Computed values

compound	symmetry	system	method	remark	highest-frequency Γ mode without LO–TO splitting [cm⁻¹]	measured
hexagonal close-packed Mg	-	(101̄0)-plane biaxial strain: +3%, cell clamped out of plane	MEAM (force field)	without LO-TO splitting	214	unstrained Mg (hcp, P63/mmc): highest zone-centre phonon 7.23 THz (290 K, Γ3+ mode, from force-constant fit to measured phonon data)
hexagonal-diamond Ge	P63/mmc	-	GFN1-xTB (tight binding)	without LO-TO splitting	230	highest zone-centre phonon 299 cm⁻¹ (4-layer polytype, powder, Raman)
NbCoAl₂	I4̄m2, no. 119	-	PET-OMat-S (machine-learned potential)	without LO-TO splitting	373	-
Cd₅ZnS₅Se	P3m1, no. 156	-	DFT (PBE)	without LO-TO splitting	284	-
GeSi3O8	Immm	+2.25% shear strain between [010] and [100]	DFT (PBEsol)	without LO-TO splitting	904	-
L12 Pt₃Fe	Pm3̄m, no. 221	-	DFT (PBEsol)	not the ground state; without LO-TO splitting	194	-
WMoN2	P3m1	-	MACE-MPA-0 (machine-learned potential)	without LO-TO splitting	539	-
Pb₄AlGa₃Si₄H₄	P3m1, no. 156	-	MACE-MPA-0 (machine-learned potential)	doubtful: it relaxed to a cell whose proportions differ from the given one's by over 8%; without LO-TO splitting	1245	-
SiGe	R3̄m, no. 166	-	Tersoff (force field)	without LO-TO splitting	506	Si0.5Ge0.5 (diamond-type random alloy, Fd-3m): highest zone-centre phonon 490 cm⁻¹ (film, 300 K, Raman scattering)
KSc₂AgTe₄	P2/m, no. 10	-	PET-MAD-S 1.6 (machine-learned potential)	without LO-TO splitting	264	-
1T-HfS2	P-3m1	-1.5% biaxial strain in the (0001) plane	MACE-MPA-0+D3(BJ) (machine-learned potential)	without LO-TO splitting	342	unstrained HfS2 (P-3m1): highest zone-centre phonon 336 cm⁻¹ (single crystal, Raman scattering)
V₂HF	P4̄m2, no. 115	-	MACE-MPA-0 (machine-learned potential)	doubtful: it relaxed to a cell whose proportions differ from the given one's by over 8%; without LO-TO splitting	1030	-
AlGaO₃	Cm, no. 8	-	DFT (r2SCAN)	without LO-TO splitting	806	-
Pd₈In₃Sn	P6̄m2, no. 187	-	MACE-MPA-0 (machine-learned potential)	without LO-TO splitting	184	-
PtS₂	P3̄m1, no. 164	+1% [11̄00] uniaxial strain	PBE+D3(BJ)	without LO-TO splitting	332	PtS2 (P-3m1): highest zone-centre phonon 343 cm⁻¹ (film, Raman)
Li2LuInO4	I-4m2	on the lattice of Li2ScInO4	DFT (r2SCAN)	without LO-TO splitting	613	-
1T-HfSe2	P-3m1	-0.5% biaxial strain in the (0001) plane	PET-OMat-S+D3(BJ) (machine-learned potential)	without LO-TO splitting	223	-
Sr₂TiSnO₆	P4/mmm, no. 123	-	rigid-ion Morse (force field)	without LO-TO splitting	790	-
B1 ScAs	-	(001) in-plane biaxial strain of +2%	DFT (PBE)	without LO-TO splitting	242	-
SiSn	P3̄m1, no. 164	-	DFT (PBE)	without LO-TO splitting	368	-
ZrSiC₂	R3m, no. 160	-	WC	without LO-TO splitting	759	-
Zn5S3Se2	R3m	at 2 GPa	DFT (PBEsol)	without LO-TO splitting	344	-
Al₄P₂AsSb	R3m, no. 160	fixed Ga₄P₂AsSb cell	GFN1-xTB (tight binding)	without LO-TO splitting	391	-
Co₄AgCu₃	I4/mmm, no. 139	-	SevenNet-l3i5 (machine-learned potential)	without LO-TO splitting	302	-
Zr₄N₄SO	Cm, no. 8	-	SevenNet-0+D3(BJ) (machine-learned potential)	without LO-TO splitting	694	-
TiPtPd2Si4	Pm	-	DFT (PBE)	doubtful: it relaxed to a cell whose proportions differ from the given one's by over 8%; without LO-TO splitting	384	-
CdZn₂Te₃	I4̄m2, no. 119	shear strain of +3% between the [001] and [110] directions	DFT (PBEsol)	without LO-TO splitting	185	-
HfNbC₂	P6̄m2, no. 187	fixed TiNbC₂ cell	DFT (PBE)	without LO-TO splitting	754	-
Ag₃AuI₄	P3m1, no. 156	-	PET-OMAD-S+D3(BJ) (machine-learned potential)	without LO-TO splitting	144	-
FeBr₂	-	two-dimensional crystal	RPBE	without LO-TO splitting	212	-
Sc₂SeTe₂	R3m, no. 160	-	PBE+D3(BJ)	without LO-TO splitting	263	-
Cd₂PI	R3m, no. 160	(0001) in-plane biaxial strain of -0.75%	PET-OMat-S+D3(BJ) (machine-learned potential)	without LO-TO splitting	303	-